First-principles data

SrCa₂PbO (P4/mmm, No. 123) by WC (remark: doubtful) => G_H 45.66 GPa, Young's modulus (Voigt–Reuss–Hill average) 107.2 GPa, Poisson's ratio (Voigt–Reuss–Hill average) 0.174, longitudinal wave velocity of the polycrystalline aggregate 4.611 km s⁻¹, transverse elastic wave velocity in the polycrystal 2.895 km s⁻¹, Debye temperature derived from elastic moduli 329.8 K
ordered Mg₀.₂Zn₀.₂Cd₀.₆O (Cm, No. 8) by SevenNet-0 (machine-learned potential) => G_H 26.27 GPa, Young's modulus (Voigt–Reuss–Hill average) 72.57 GPa, max. Γ phonon freq. (computed cell) 494.6 cm^-1, ΔE_mix vs. Cm MgZn₄O₅ and Cm MgCd₄O₅ 9.019 meV per atom, Poisson's ratio (Voigt–Reuss–Hill average) 0.381, longitudinal wave velocity of the polycrystalline aggregate 4.939 km s⁻¹
ordered Ga₀.₅Al₀.₅As₀.₇₅P₀.₂₅ (Fmm2, No. 42) by DFT (r2SCAN) => G_H 48.12 GPa, Young's modulus (Voigt–Reuss–Hill average) 119.7 GPa, ΔE_mix vs. P4̄m2 GaAlAs₂ and P4̄m2 GaAlP₂ 3.437 meV per atom, Poisson's ratio (Voigt–Reuss–Hill average) 0.243, theoretical Vickers hardness (H_v, empirical model) 7.266 GPa, longitudinal wave velocity of the polycrystalline aggregate 5.811 km s⁻¹
α-tin by PET-OMAD-S (machine-learned potential) => G_H 18.45 GPa, Young's modulus (Voigt–Reuss–Hill average) 48.25 GPa, elastic modulus C11 57.76 GPa, elastic modulus C12 33.81 GPa, elastic modulus C44 24.65 GPa; vs observed: C11 = 69 GPa (semiconducting form), C12 = 29.3 GPa (semiconducting form), C44 = 36.2 GPa (gray tin, 300 K); Sn (I41/amd): shear modulus = 19 GPa (single crystal), Young's modulus = 44.3 GPa (298 K)
ordered HgS₀.₅Se₀.₅ (P3m1, No. 156) by DFT-PBEsol (remark: doubtful) => G_H 14.08 GPa, Young's modulus (Voigt–Reuss–Hill average) 38.89 GPa, elastic modulus C11 73.81 GPa, elastic modulus C12 48.59 GPa, elastic modulus C13 39.25 GPa, elastic modulus C33 87.56 GPa
Ag3PtAu2 (C2) by EAM (force field) => G_H 37.39 GPa, Young's modulus (Voigt–Reuss–Hill average) 103.5 GPa, max. Γ phonon freq. (computed cell) 185.7 cm^-1, ΔE_mix vs. C2/c Ag₂Au and C2/c Pt₂Au 91.32 meV per atom, Poisson's ratio (Voigt–Reuss–Hill average) 0.385, longitudinal wave velocity of the polycrystalline aggregate 3.578 km s⁻¹
RhNiPb₄ (I422, No. 97) by PET-OMat-S (machine-learned potential) => G_H 20.99 GPa, Young's modulus (Voigt–Reuss–Hill average) 57.19 GPa, elastic modulus C11 102.9 GPa, elastic modulus C12 53.62 GPa, elastic modulus C13 50.79 GPa, elastic modulus C33 105.9 GPa
ordered Sn₀.₅Ge₀.₅PbSe₂ (P4/mmm, No. 123) by MACE-MPA-0 (machine-learned potential) => G_H 22.56 GPa, Young's modulus (Voigt–Reuss–Hill average) 58.46 GPa, max. Γ phonon freq. (computed cell) 106.1 cm^-1, Poisson's ratio (Voigt–Reuss–Hill average) 0.295, longitudinal wave velocity of the polycrystalline aggregate 3.369 km s⁻¹, transverse elastic wave velocity in the polycrystal 1.815 km s⁻¹
Cu3Au-type Ag₃Au by EAM (force field) => G_H 34.29 GPa, Young's modulus (Voigt–Reuss–Hill average) 93.40 GPa, ΔH_mix from the Fm3̄m end members Au and Ag 10.36 meV per atom
ordered RuTe₁.₂₅Se₀.₇₅ (R3, No. 146) by DFT-PBEsol => G_H 87.48 GPa, Young's modulus (Voigt–Reuss–Hill average) 216.7 GPa, max. Γ phonon freq. (computed cell) 265.5 cm^-1, ΔE_mix vs. Pa3̄ RuTe₂ and Pa3̄ RuSe₂ 28.01 meV per atom, Poisson's ratio (Voigt–Reuss–Hill average) 0.239, longitudinal wave velocity of the polycrystalline aggregate 5.366 km s⁻¹
V₂Al₅ (P4/mbm, No. 127) by PET-MAD-S 1.6 (machine-learned potential) => G_H 73.89 GPa, Young's modulus (Voigt–Reuss–Hill average) 184.4 GPa, elastic modulus C11 239.5 GPa, elastic modulus C12 75.22 GPa, elastic modulus C13 37.92 GPa, elastic modulus C33 316.9 GPa
Hf₃SSe₅ (Cm, No. 8) by r²SCAN+D3(BJ) => G_H 24.67 GPa, Young's modulus (Voigt–Reuss–Hill average) 59.82 GPa, Poisson's ratio (Voigt–Reuss–Hill average) 0.212
In₃Al₃P₃SbAs₂ (Pm, No. 6) by PET-OMat-S (machine-learned potential) => G_H 30.77 GPa, Young's modulus (Voigt–Reuss–Hill average) 78.40 GPa, max. Γ phonon freq. (computed cell) 398.9 cm^-1, ΔE_mix vs. Pmm2 InAlPAs and Pmm2 InAlPSb 5.404 meV per atom, Poisson's ratio (Voigt–Reuss–Hill average) 0.274, theoretical Vickers hardness (H_v, empirical model) 4.646 GPa
Tl (thallium) (Im3̄m, No. 229) by MACE-MPA-0 (machine-learned potential) => G_H 2.82 GPa, Young's modulus (Voigt–Reuss–Hill average) 8.09 GPa, elastic modulus C11 22.06 GPa, elastic modulus C12 20.18 GPa, elastic modulus C44 5.64 GPa, Poisson's ratio (Voigt–Reuss–Hill average) 0.435; vs observed: C11 = 43 GPa (at 523 K, by inelastic neutron scattering), C12 = 39 GPa (at 523 K, by inelastic neutron scattering), C44 = 12 GPa (at 523 K, by inelastic neutron scattering); Tl (P63/mmc): shear modulus = 2.71 GPa; Tl (hexagonal): Poisson's ratio = 0.45 (polycrystal, derived from measured elastic moduli); Tl (hexagonal, P63/mmc): Young's modulus = 8.1 GPa
AlSb (aluminum antimonide) by DFT (r2SCAN) => G_H 32.29 GPa, Young's modulus (Voigt–Reuss–Hill average) 81.25 GPa, elastic modulus C11 86.11 GPa, elastic modulus C12 40.90 GPa, elastic modulus C44 41.01 GPa; vs observed: shear modulus = 32.5 GPa (isotropic average), Young's modulus = 83 GPa (polycrystal, 298 K), C11 = 89.4 GPa (300 K), C12 = 44.3 GPa (300 K), C44 = 40.76 GPa (zinc blende, 300 K)
TaSiC2 (P63mc) by SevenNet-l3i5 (machine-learned potential) => G_H 71.52 GPa, Young's modulus (Voigt–Reuss–Hill average) 191.6 GPa, elastic modulus C11 318.4 GPa, elastic modulus C12 132.2 GPa, elastic modulus C13 142.4 GPa, elastic modulus C33 316.8 GPa